Ti3RuCoCu [P4mm] / PET-OMat-S (machine-learned potential) / atomic volume: 14.2 Å3/atom
hexagonal-diamond Ge [P63/mmc], -1.2% biaxial strain in the (11-20) plane / Tersoff (force field) (remark: without LO-TO splitting) / highest Γ-point phonon frequency: 341 cm^-1; vs measured: unstrained Ge (4-layer polytype, P63/mmc): highest zone-centre phonon 299 cm⁻¹ (powder, Raman)
Cd₂ScGe [P4/mmm, No. 123] / PBEsol (remark: doubtful) / Fermi-surface average of vF: 7.128 10⁵ m/s
YAlO₃ [Pnma, No. 62], uniaxial [100] strain of -1.2% / HSE06 / computed bandgap energy: 7.32 eV
HfZrTa2Ge2 [I4mm] / r²SCAN / density ρ: 11.67 g/cm3 / ⟨dNN⟩: 2.768 Å / length of lattice vector a: 3.864 Å / unit-cell parameter c: 14.81 Å / avg. NN distance at the Ta site (8 neighbors): 2.755 Å
AgCu3In2 [P3m1] / PET-OMat-S (machine-learned potential) / formation energy from the elements: 0.19 eV/atom
In3AlSbPAs2 [Cm] / LAK / computed direct gap Eg,dir: 0.496 eV
Ba2Sr2Mg4Si3Ge [I4mm] / PET-OMat-S (machine-learned potential) / atomic volume: 27.6 Å3/atom
AlB₄N₅ [I-4, No. 82], biaxial ε∥ = +1.5%, (001) plane / HSE06 / computed direct gap Eg,dir: 6.348 eV
Pt₃Pd₃Ag₃In₂Si [Cmm2, No. 35] / LDA / mean density of states in a window of roughly ±0.4 eV centred on EF: 0.332 states/eV per atom
half-Heusler HfPtGe / r2SCAN+SOC / hole conductivity effective mass (directional harmonic mean): 0.283 mₑ
Sn₃S₂I₂ [C2/m, No. 12] / PBEsol / formation energy from the elements: -0.56 eV/atom
MgTlO₆Br [P312, No. 149] / r²SCAN (remark: without LO-TO splitting) / highest Γ-point phonon frequency: 639 cm^-1
SrCaSb [I4/mmm], at 8 GPa / BEEF-vdW / frequency of the lowest Γ-point optical mode (negative values denote imaginary frequencies): 66.61 cm^-1
ScSn₃C₃N [Pm, No. 6] / B1WC / computed direct gap Eg,dir: 2.432 eV
SrNb₂O₆ [C2/m, No. 12] / r²SCAN / static dielectric constant: 14.6; vs measured: SrNb2O6 (P21/c): static permittivity 20.1 (ceramic, microwave frequency)
Gd₂O₃ [C2/m, No. 12], lattice fixed to that of In₂O₃ / r²SCAN (remark: without LO-TO splitting) / highest Γ-point phonon frequency: 726 cm^-1; vs measured: unstrained Gd2O3 (Ia-3): highest zone-centre phonon 569 cm⁻¹ (powder, Raman)
ScGa₂N₃ [Immm, No. 71] / r2SCANh / computed bandgap energy: 2.90 eV
Sr₂Ca₂SbBiO [I4mm, No. 107], uniaxial [001] strain of +1% / BLYP / computed bandgap energy: 0.99 eV
Ti₂IrCu₅ [C222, No. 21] / PBEsol / mean density of states in a window of roughly ±0.2 eV centred on EF: 0.576 states/eV per atom / isotropic shear modulus μ (Hill approximation): 67.64 GPa / Young's modulus (Voigt–Reuss–Hill average): 180.7 GPa / isotropic Poisson ratio (VRH): 0.335 / polycrystalline longitudinal sound velocity: 5.271 km s⁻¹ / shear sound speed (polycrystalline): 2.623 km s⁻¹
Co₅Ni [P4/mmm, No. 123] / HSE06 / computed bandgap energy: 0.00 eV
HfSnGe₂O₈ [I-4, No. 82] / PBEsol / frequency of the lowest Γ-point optical mode (negative values denote imaginary frequencies): 123.2 cm^-1 / ε∞ (isotropic average): 4.925 / average κL at 300 K: 6.261 W m-1 K-1 / lattice thermal conductivity κ⊥ (normal to c) at 300 K: 7.274 W m-1 K-1 / c-axis component of the lattice thermal conductivity tensor at 300 K: 4.235 W m-1 K-1 / mean κ_lat of the monoisotopic crystal at T = 300 K: 6.321 W m-1 K-1
CH5NO2 [Pc], at 4 GPa / HSE06+D3(BJ) / computed direct gap Eg,dir: 6.062 eV
Ca₂PdCu [Fm-3m, No. 225] / OFR2 / formation energy from the elements: -0.31 eV/atom
LaAuZnSb₂ [P3m1, No. 156] / rVV10 / atomic volume: 28.7 Å3/atom
SrZn₃Ag₂ [P6/mmm, No. 191] / PBEsol / mean density of states in a window of roughly ±0.2 eV centred on EF: 0.482 states/eV per atom / direction-averaged Drude plasma frequency: 6.587 eV / in-plane Drude plasma frequency: 6.269 eV / intraband plasma frequency ωp (E ∥ c): 7.181 eV / ρ0λ averaged over transport directions: 10.32 10⁻¹⁶ Ω m² / basal-plane resistivity scaling figure of merit (ρ0λ): 10.90 10⁻¹⁶ Ω m²
Ca₂PdNiZn [Imm2, No. 44] / LDA / atomic volume: 18.8 Å3/atom
SrP₆ [Fddd, No. 70] / PBEsol / frequency of the lowest Γ-point optical mode (negative values denote imaginary frequencies): -49.55 cm^-1
NbAlCo4 [F-43m] / LDA (VWN) / computed bandgap energy: 0.00 eV
ordered Al₀.₆Ga₀.₄Sb₀.₄As₀.₆ [Cm, No. 8] / r²SCAN / formation energy from the elements: -0.43 eV/atom
Rb₂ThSnS₄ [P2/m, No. 10] / r²SCAN / formation energy from the elements: -1.58 eV/atom
Ta₃Ni [Pm-3n, No. 223] / EAM (force field) / polycrystalline longitudinal sound velocity: 3.554 km s⁻¹ / shear sound speed (polycrystalline): 1.608 km s⁻¹ / ΘD (elastic): 211.8 K